Simulation summary

Crystal  Space group  System  Method  V/N [Å³/atom]  measured
H-phase Ti₂AlC  -  under 15 GPa  DFT (PBEsol)  12.5  -
calcium oxide (CaO)  -  -  DFT (PBEsol)  13.6  volume 13.91 Å³/atom (diffraction)
NiAs-type PtSn  -  (0001)-plane biaxial strain: -1.2%  DFT (PBEsol)  19.7  unstrained PtSn (P63/mmc): volume 19.78 Å³/atom (diffraction)
fluorite-type SrCl2  Fm-3m  -  DFT (PBEsol)  27.4  volume 28.30 Å³/atom (diffraction)
hcp magnesium  P6₃/mmc  -  WC  22.5  volume 23.24 Å³/atom (diffraction)
hcp cadmium  -  -  MS2  21.2  volume 21.59 Å³/atom (diffraction)
ilmenite-type cadmium titanate  -  -  PET-OMAD-S (machine-learned potential)  11.7  volume 11.85 Å³/atom (diffraction)
rock-salt CaTe  Fm-3m  at 4 GPa  r2SCAN+D3(BJ)  29.4  CaTe (Fm-3m) at ambient pressure: volume 31.93 Å³/atom (diffraction)
clausthalite (lead selenide)  -  -  PET-OMAD-S (machine-learned potential)  28.4  volume 28.71 Å³/atom (diffraction)
D022 niobium trialuminide  I4/mmm  under 10 GPa  DFT (PBE)  14.9  -
half-Heusler MgNiSb  -  -  LAK  19.0  -
BGaP2  P-4m2  -  DFT (PBEsol)  15.5  -
2H-SnS2  P-3m1  -  PBE+D3  23.4  -
tetragonal K₂HF  P4/mmm  -  DFT (PBEsol)  19.6  -
hexagonal cadmium sulfide (CdS)  P6₃/mmc  -  PET-OMAD-S (machine-learned potential)  20.0  CdS (F-43m): volume 24.81 Å³/atom (diffraction)
HgZn2SSe2  I-4m2  -  PET-OMat-S (machine-learned potential)  24.6  -
cubic lanthanum dihydride  -  (001)-plane biaxial strain: +1%  DFT (PBEsol)  14.7  unstrained LaH2 (Fm-3m): volume 15.00 Å³/atom (diffraction)
BN  F-43m  +3% biaxial strain in the (001) plane  r2SCAN meta-GGA  6.2  unstrained BN (F-43m): volume 5.91 Å³/atom (diffraction)
β-lithium aluminide  Fd-3m  under 5 GPa  DFT-LDA  14.2  -
face-centered cubic ruthenium  -  -  DFT (PBEsol)  13.4  Ru (P63/mmc): volume 13.55 Å³/atom (diffraction)
cubic perovskite cesium calcium bromide  Pm-3m  -  PBE+D3(BJ)  36.7  -
half-Heusler YNiBi  F-43m  -  PET-OMAD-S (machine-learned potential)  21.8  -
rocksalt hafnium nitride  -  -  PET-OMAD-S (machine-learned potential)  11.4  volume 11.53 Å³/atom (diffraction)
tetragonal CdMg₂S₃  I-4m2  -  rev-vdW-DF2  24.3  -
2H-silicon carbide  P6₃mc  uniaxially strained by +2.4% along [0001]  GFN1-xTB (tight binding)  11.5  unstrained SiC (P63mc): volume 10.34 Å³/atom (diffraction)
tetragonal FeAg  P4/mmm  -  EAM (force field)  15.0  -
rhombohedral CdMgS₂  R3m  -  DFT (PBEsol)  23.5  -
trigonal HfMoC  P3m1  -  r2SCAN meta-GGA  14.1  -
rhombohedral HfV₂B₆  R-3m  -  PET-OMAD-S (machine-learned potential)  8.4  -
niccolite (nickel arsenide)  -  uniaxially strained by +1.5% along [0001]  CHGNet 0.3.0 (machine-learned potential)  14.4  unstrained NiAs (P63/mmc): volume 14.07 Å³/atom (diffraction)
CsCl-type cesium iodide  Pm-3m  -  r2SCAN meta-GGA  49.1  volume 47.62 Å³/atom (diffraction)
antifluorite Li2Se  Fm-3m  -  revPBE  18.8  volume 18.05 Å³/atom (diffraction)